Computed values

When Al2PSb (R3m, No. 160) is calculated with PBE+D3(BJ), the V/N is 24.4 Å³ per atom.
When GeMgNi2 (Fm-3m, No. 225) is calculated with DFT-PBE, the elastic tensor component C44 is 47.72 GPa, the polycrystalline Poisson's ratio ν (Hill average) is 0.383, the polycrystalline longitudinal sound velocity is 4.880 km s⁻¹, the S-wave velocity of the polycrystalline material is 2.128 km s⁻¹ and the elastic-constant Debye temperature TD is 302.4 K.
When a 2D form of S2Se2VW is calculated with rSCAN, the work function Φ is 5.74 eV.
Experimentally, InAs0.50Sb0.50 (alloy, zinc blende, F-43m) has a band gap of 0.11 eV (film, 5 K, magneto-infrared transmission). When In2SbAs (P-4m2) (at 6 GPa) is calculated with PBEsol+D3(BJ), the calculated electronic band gap is 0.00 eV.
We ran DFT (LDA) on GaLaO4Sr (I4mm, No. 107) (uniaxial ε_[110] = +2%, ε⊥ = 0) (remark: doubtful) and found that its mh* (harmonic average over directions) is 2.285 m0.
We ran DFT (r2SCAN) on BaCa2O12SrTi4 (I4/mmm, No. 139) (+2% biaxial strain parallel to (001)) and found that its E_strain is 10.96 meV per atom and its mean in-plane stress (negative in compression) is 7.101 GPa.
We ran rigid-ion Morse (force field) on GeO4Sn (Cmmm, No. 65) (+1% [100] uniaxial strain) (remark: without LO-TO splitting) and found that its highest-frequency Γ mode without LO–TO splitting is 909 1/cm.
When AgLa2Zn (P4/mmm, No. 123) is calculated with PET-OMat-S (machine-learned potential), the V/N is 27.3 Å³ per atom.
We ran DFT (LDA) on Mo3Se8W (Pmm2, No. 25) (-3.6% biaxial strain parallel to (010)) and found that its calculated electronic band gap is 0.84 eV.
We ran PET-OMat-S (machine-learned potential) on AsGa2Sb (P3m1, No. 156) and found that its lowest optical phonon frequency at Γ (imaginary shown as negative) is 45.05 1/cm.
When Mg6S5Se (P3m1, No. 156) is calculated with MACE-MPA-0 (machine-learned potential), the V/N is 23.9 Å³ per atom.
When cubic perovskite BaNbO3 (Pm-3m, No. 221) is calculated with DFT (r2SCAN), the mean density of states in a window of roughly ±0.2 eV centred on EF is 0.250 states/eV per atom, the G_Hill is 97.42 GPa, the Hill Young's modulus EH is 248.7 GPa, the elastic tensor component C11 is 341.1 GPa, the elastic tensor component C12 is 107.4 GPa and the elastic tensor component C44 is 86.26 GPa.
Experiment gives HfN (Fm-3m) a bulk modulus of 260 GPa. When δ-HfN is calculated with DFT (r2SCAN), the bulk modulus B0 is 292 GPa.
We ran DFT (LDA) on SiSn (P3m1) and found that its V/N is 26.2 Å³ per atom.
When AlCaF6Li (LiCAF) (+1% biaxial strain parallel to (0001)) is calculated with DFT-PBE, the E_strain is 0.465 meV per atom and the mean in-plane stress (negative in compression) is 1.047 GPa.
We ran AM05 on AuCu7In4 (P-3m1) and found that its mean density of states in a window of roughly ±0.4 eV centred on EF is 0.225 states/eV per atom.
When Pt3SSe7Ti (P3m1, No. 156) is calculated with PBE+D3(BJ), the total magnetic moment per atom is 0.01 μB/atom.
When O3SnZn (R32, No. 155) is calculated with rigid-ion Morse (force field), the G_Hill is 75.56 GPa, the Hill Young's modulus EH is 195.8 GPa, the elastic tensor component C11 is 268.6 GPa, the elastic tensor component C12 is 112.8 GPa, the elastic tensor component C13 is 97.59 GPa and the elastic tensor component C33 is 285.7 GPa.
When GeO6Si2 (C222, No. 21) (-1.6% biaxial strain parallel to (010)) is calculated with DFT-PBEsol (remark: doubtful), the mh* (harmonic average over directions) is 2.982 m0.
When GeP8Si5 (Pm, No. 6) is calculated with PET-OMAD-S (machine-learned potential) (remark: without LO-TO splitting), the highest-frequency Γ mode without LO–TO splitting is 544 1/cm.
We ran mBJ on Ag2NbO6Ta (R3, No. 146) and found that its calculated minimum vertical band gap is 1.859 eV.
When anti-Ruddlesden-Popper Sr4P2O (I4/mmm) (+4.5% biaxial strain in the (001) plane) is calculated with PET-OMAD-S (machine-learned potential), the V/N is 27.4 Å³ per atom.
When Ge2Pt5Si3 (C2/m, No. 12) is calculated with DFT (r2SCAN), the V/N is 16.4 Å³ per atom.
We ran DFT (LDA) on TiWAlC (P-6m2) (P-6m2 order with 33% unlike pairs) and found that its calculated density is 8.661 g cm⁻³ and its average nearest-neighbour interatomic distance is 2.254 Å.
When GeIn4La3 (I4/mcm, No. 140) (+1.5% biaxial strain parallel to (110)) is calculated with DFT-PBEsol, the out-of-plane strain normal to (110) is -1.975 %.
When Sc3Ru2 (P63/m) is calculated with DFT-PBE (remark: doubtful), the mean density of states in a window of roughly ±0.2 eV centred on EF is 0.503 states/eV per atom.
When TaSiCSn (Pmn21) is calculated with DFT-PBEsol, the calculated electronic band gap is 0.00 eV.
We ran DFT-PBE on AuCuSn2 (P-3m1, No. 164) (-3.6% [0001] uniaxial strain) and found that its mean density of states in a window of roughly ±0.2 eV centred on EF is 0.337 states/eV per atom, its average Fermi velocity is 11.36 10⁵ m/s, its E_strain is 11.19 meV per atom and its uniaxial stress (tension positive) is -4.942 GPa.
When SnCO4 (Cc) is calculated with DFT-PBE, the elastic-constant Debye temperature TD is 338.9 K.
We ran DFT (LDA) on FeCo2Ni (P4/mmm) and found that its total magnetic moment per atom is 1.52 μB/atom.
When AsClMg2 (R3m, No. 160) is calculated with vdW-DF, the bulk modulus B0 is 30 GPa.
We ran DFT-PBE on Li2NbO6Ta (R3, No. 146) (remark: doubtful: it includes the strain energy of another functional's geometry) and found that its enthalpy of formation is -2.67 eV/atom.